Task: estimate the DFT (LDA) result for CdZnTe2 (P-4m2).
Answer: calculated Eg (direct) 0.586 eV

Q: What does DFT (LDA) give for sodium potassium niobium selenide (NaKNbSe2) (P3m1) (remark: doubtful: it includes the strain energy of another functional's geometry)?
A: The E_form is -0.69 eV per atom.

Task: estimate the LDA (VWN) result for FeB-type TiSi (Pnma) (+1% [001] uniaxial strain).
Answer: mean density of states in a window of roughly ±0.2 eV centred on EF 0.328 states/eV per atom

Q: What does vdW-DF-C09 give for 1T-SnSe2 (P-3m1) (remark: without LO-TO splitting)?
A: The highest Γ-point phonon frequency is 234 cm-1.

Q: What does AM05 give for SiSn (F-43m) (remark: without LO-TO splitting)?
A: The highest Γ-point phonon frequency is 343 cm-1.

Task: estimate the PET-OMat-S (machine-learned potential) result for intermetallic Ta2In3 (P4/m).
Answer: G_VRH 34.62 GPa, aggregate Young's modulus Y (VRH) 93.51 GPa, elastic stiffness c11 153.0 GPa, elastic stiffness c12 97.56 GPa, elastic stiffness c13 68.34 GPa and elastic stiffness c33 165.7 GPa

Q: What does LDA (VWN) give for CoAg (P4/mmm)?
A: The mean density of states in a window of roughly ±0.2 eV centred on EF is 1.290 states/eV per atom, the spin polarization ratio near the Fermi energy is -75.46 % and the maximum atom-resolved spin moment is 1.712 μ_B.

Q: What does Stillinger-Weber (force field) give for Cd2SSe (R3m)?
A: The G_VRH is 35.93 GPa, the aggregate Young's modulus Y (VRH) is 89.13 GPa, the elastic stiffness c11 is 107.8 GPa, the elastic stiffness c12 is 33.72 GPa, the elastic stiffness c13 is 30.07 GPa and the elastic stiffness c33 is 111.5 GPa.

Task: estimate the AM05 result for HfNiSi2 (Pmm2).
Answer: mean density of states in a window of roughly ±0.4 eV centred on EF 0.411 states/eV per atom

Task: estimate the PET-OMat-S (machine-learned potential) result for tantalum niobium nitride (TaNb3N4) (C2) (C2 site ordering, fraction of unlike pairs = 44%).
Answer: G_VRH 218.1 GPa, aggregate Young's modulus Y (VRH) 534.8 GPa, maximum phonon frequency at Γ (simulation cell) 611.4 cm-1 and total energy with respect to the C2 configuration with 50% unlike-atom pairs -0.050 meV per atom

Q: What does DFT-PBEsol give for NdC3O6H3 (R3m)?
A: The spin polarization ratio near the Fermi energy is 100 % and the maximum atom-resolved spin moment is 2.823 μ_B.

Task: estimate the DFT-r2SCAN result for strontium aluminum titanium oxide (SrAl2TiO6) (P4/mmm).
Answer: crystallographic density Dx 4.831 g/cm^3, average nearest-neighbor distance 1.960 Å, unit cell dimension a 3.664 Å, lattice parameter c 7.308 Å and mean distance d_avg of the 6 nearest atoms from the Al site 1.838 Å

Task: estimate the PET-OMAD-S (machine-learned potential) result for L12 Ti3Au.
Answer: compression modulus 130 GPa

Q: What does DFT-PBE give for La2Pd3IrGe4 (P4mm)?
A: The mean atomic volume is 19.7 Å³ per atom.

Task: estimate the DFT-PBEsol result for Mg4SSeTe2 (P-42m) (under biaxial strain of -1% in the (001) plane).
Answer: lowest zone-center optical phonon frequency (negative if imaginary) 55.87 cm-1, direction-averaged optical dielectric constant 5.134 and static refractive index n(0) averaged over directions 2.266

Q: What does DFT-r2SCAN give for intermetallic MnAl3 (Pm-3m)?
A: The magnetization M is 0.82 μB/atom.

Task: estimate the r²SCAN+D3(BJ) result for HfMg2SiO6 (R3).
Answer: compression modulus 174 GPa

Q: What does PET-OMat-S (machine-learned potential) give for intermetallic LaYAu2Bi4 (P4mm)?
A: The elastic stiffness c44 is 20.29 GPa.

Q: What does MACE-MPA-0 (machine-learned potential) give for intermetallic Ta2Mo2Co11Ni (Amm2)?
A: The E_form is -0.13 eV per atom.

Task: estimate the DFT-PBEsol result for mercury zinc sulfide (HgZn3S4) (P3m1) (under biaxial strain of -1% in the (10-10) plane).
Answer: elastic strain energy 1.716 meV per atom and mean in-plane normal stress in the tension-positive convention -1.232 GPa

Q: What does MS2 give for a sheet of SnO?
A: The CBM depth below vacuum is 2.57 eV.

When LaFeO3 (Pnma) is measured, the ordered moment is 4 μB (for Fe, 290 K, neutron powder diffraction).
Task: estimate the DFT-PBE result for lanthanum iron oxide (LaFeO3) (R-3c) (R3c starting geometry).
Answer: mean density of states in a window of roughly ±0.2 eV centred on EF 0.475 states/eV per atom, spin polarization ratio near the Fermi energy -60.42 % and maximum atom-resolved spin moment 2.956 μ_B

Q: What does AM05 give for copper manganese rhodium fluoride (CuMnRh2F12) (P-1) (remark: not the ground state)?
A: The calculated band gap Eg is 0.00 eV.

Task: estimate the DFT-PBE result for orthorhombic NiGe (Pnma) ([001]–[010] shear strain: +1.12%) (remark: doubtful: the k-mesh, or the interpolation on it, may be too coarse).
Answer: mean density of states in a window of roughly ±0.2 eV centred on EF 0.303 states/eV per atom